First-principles data

1. cubic Li2S: HSE06@PBE calculated max. energy gap near EF 4.315 eV, calculated E_LUMO − E_HOMO 4.315 eV
2. rhombohedral hafnium tin sulfide (HfSn3S8) (#166), Cl_S defect (next to 1 Hf and 2 Sn), x_Cl = 12.5%: revTPSS calculated max. energy gap near EF 0.825 eV, calculated E_LUMO − E_HOMO 0.000 eV
3. 2H-WS2 (#194): vdW-DF-cx calculated max. energy gap near EF 1.000 eV, calculated E_LUMO − E_HOMO 1.000 eV; vs measured: band gap 1.35 eV (2H, single crystal, 300 K, indirect, optical absorption)
4. Ge4Si (Imma), neutral Si-on-Ge antisite (site 4 of 4), 30-atom cell: PBEsol calculated max. energy gap near EF 0.249 eV, calculated E_LUMO − E_HOMO 0.249 eV; vs measured: undoped Ge0.8Si0.2 (diamond, random alloy, Fd-3m): band gap 0.85 eV (300 K)